Computed values

GaAsS2Se2 in Pm, no. 6 was studied in PBE+D3(BJ), where its mean distance from the As site to its 6 nearest neighbours equals 2.512 Å.
GeS (germanium monosulfide) in F-43m, no. 216 (under an applied pressure of 2 GPa) was studied in DFT (PBEsol), where its density equals 3.400 g/cm³, its mean distance to the nearest neighbour equals 2.551 Å and its shortest distance from Ge to another atom equals 2.551 Å. Measurements on GeS (amorphous) at ambient pressure find a density of 3.31 g/cm³ (freshly precipitated powder).
matlockite-type CaFCl was studied in SevenNet-l3i5 (machine-learned potential), where its volume equals 17.8 Å³ per atom. As measured, it has a volume of 17.23 Å³/atom (diffraction).
Within PBE+D3, GaAlNAs in P3m1, no. 156 (ε_biax = -2% in the (0001) plane) is found to have a mean Fermi velocity of 3.770 10⁵ m/s, an energy relative to the unstrained cell of 7.943 meV/atom and a mean in-plane stress, positive in tension of -3.872 GPa.
RuNi2Si in Fm-3m, no. 225 (keeping the RuNi2Ge lattice) was studied in DFT (PBE), where its mean distance to the nearest neighbour equals 2.532 Å and its mean distance from the Si site to its 8 nearest neighbours equals 2.532 Å.
Pb2TiSnO6 in Pmm2, no. 25 was studied in r2SCAN0, where its calculated band gap equals 4.19 eV.
CuTaTe3 in Amm2, no. 38 was studied in DFT (PBE) (remark: doubtful: it includes the strain energy of another functional's geometry), where its formation energy equals 0.10 eV per atom.
Within DFT (LDA), ordered Ta0.75Nb0.25C in C2/m, no. 12 (ε_biax = +3% in the (001) plane) is found to have a volume of 11.2 Å³ per atom.
chalcopyrite lithium indium telluride was studied in DFT (PBE), where its shear modulus (Hill average) equals 10.69 GPa, its Young's modulus (Hill average) equals 27.86 GPa, its elastic constant C11 equals 31.47 GPa, its elastic constant C12 equals 17.42 GPa and its elastic constant C13 equals 20.01 GPa.
ordered Mg0.2Zn0.8S in I-4, no. 82 was studied in DFT (r2SCAN), where its calculated band gap equals 2.97 eV.
GeSn2C2 in R3m, no. 160 was studied in MS2, where its density of states within about 0.2 eV of the Fermi level equals 0.226 states/eV per atom.
Within HSE06@PBE, ordered Sn0.5GeSi1.5N4 in Pm, no. 6 (under an applied pressure of 10 GPa) is found to have a calculated band gap of 4.16 eV.
Si5Ge7 in P3, no. 143 was studied in DFT (LDA), where its elastic constant C44 equals 47.77 GPa.
HfMoTi2O8 in P2 was studied in PET-OMat-S (machine-learned potential), where its shear modulus (Hill average) equals 46.76 GPa, its Young's modulus (Hill average) equals 128.8 GPa, its Poisson's ratio (Hill average) equals 0.378, its longitudinal speed of sound in a polycrystal equals 6.635 km/s, its transverse speed of sound in a polycrystal equals 2.942 km/s and its elastic Debye temperature equals 423.0 K.
ordered Hf0.25Ti0.75O2 in Cmmm, no. 65 (ε_biax = +3% in the (100) plane) was studied in optB88-vdW (remark: doubtful), where its mean electron effective mass equals 1.13 electron masses.
3C-silicon carbide (under an applied pressure of 12 GPa) was studied in non-SCC DFTB (tight binding), where its volume equals 10.0 Å³ per atom. As measured, SiC (F-43m) at ambient pressure has a volume of 10.35 Å³/atom (diffraction).